HSEsol predicts that orthorhombic KTaS3 in Cmc21 has a calculated band gap Eg of 1.63 eV.

HSE06 hybrid DFT gives monoclinic La3SbTe3 in C2 a calculated band gap Eg of 0.95 eV.

HSEsol predicts that rock-salt AgCl in Fm-3m has a calculated band gap Eg of 2.22 eV. In the lab, AgCl (Fm-3m) shows a band gap of 3.25 eV.

HSE06 hybrid DFT gives Ca5AuBi3 in P63/mcm a calculated band gap Eg of 0.00 eV.

r²SCAN+rVV10 predicts that Sr2Ca3Pb3 in P63/mcm has a calculated band gap Eg of 0.00 eV.

r2SCAN meta-GGA predicts that Cr7Se9Cl3 in P1 has a calculated band gap Eg of 0.48 eV.

HSE06 hybrid DFT gives tetragonal LaOI in P4/nmm a calculated band gap Eg of 4.58 eV. Measurements on it find a band gap of 4.82 eV (powder, diffuse reflectance).

DD-r²SCANH with spin-orbit coupling predicts that monoclinic Cs2Ag2ZnP2 in C2/m has a calculated band gap Eg of 3.16 eV.

r²SCAN+rVV10 predicts that EuBeSiO4 in I-4 has a calculated band gap Eg of 0.91 eV.

HSE06 hybrid DFT gives monoclinic K4Ra2SnAs4 in Cc a calculated band gap Eg of 1.10 eV.

HSE06 hybrid DFT predicts that rhombohedral Ti3Fe2Os2Si in R-3m has a calculated band gap Eg of 0.80 eV.

HSE06 hybrid DFT predicts that monoclinic P2H4 in P21/c has a calculated band gap Eg of 4.20 eV.